DFT results

1. AlGaCaSe₂S₂ (No. 4), (010)-plane biaxial strain: +0.8%: SevenNet-0 (machine-learned potential) average volume per atom 25.5 A^3/atom
2. Ga₂InZn₃Pd₃Rh₃ (No. 35): HSEsol average volume per atom 13.9 A^3/atom
3. EuGe2-type BaSi₂, (11-20)-plane biaxial strain: -1.5%: r²SCAN average volume per atom 25.0 A^3/atom [measured: unstrained BaSi2 (P-3m1): volume 25.20 Å³/atom (diffraction)]
4. In2BP3 (I-4m2), -3% uniaxial strain along [001]: r²SCAN average volume per atom 20.2 A^3/atom
5. NaKO₆At₂ (No. 146): HSE average volume per atom 16.4 A^3/atom
6. Al₃InP₃Sb (No. 156): rev-vdW-DF2 average volume per atom 24.3 A^3/atom
7. W₃Ru₂C₂N₃ (No. 187): GGA-PBEsol average volume per atom 10.0 A^3/atom
8. Ni₂HfSi₂ (No. 139): BLYP average volume per atom 14.3 A^3/atom
9. Al₂AgCuC₂O₂Cl₈ (No. 1), +0.75% [010] uniaxial strain: PET-OMat-S+D3(BJ) (machine-learned potential) average volume per atom 23.8 A^3/atom
10. Ti₃TaCN₃ (No. 99): PET-OMat-S (machine-learned potential) average volume per atom 10.1 A^3/atom
11. Ni₂TiTaGe₄ (No. 99), under 10 GPa: r²SCAN average volume per atom 13.8 A^3/atom
12. B2 ZnLu: LDA average volume per atom 19.3 A^3/atom [measured: volume 21.27 Å³/atom (diffraction)]